Calculated properties

crystal, system, functional, V/N [A^3/atom], experiment
ilmenite-type LiNbO3, (0001) in-plane biaxial strain of +1%, GGA-PBEsol, 11, unstrained LiNbO3 (R-3): volume 11.26 Å³/atom (diffraction)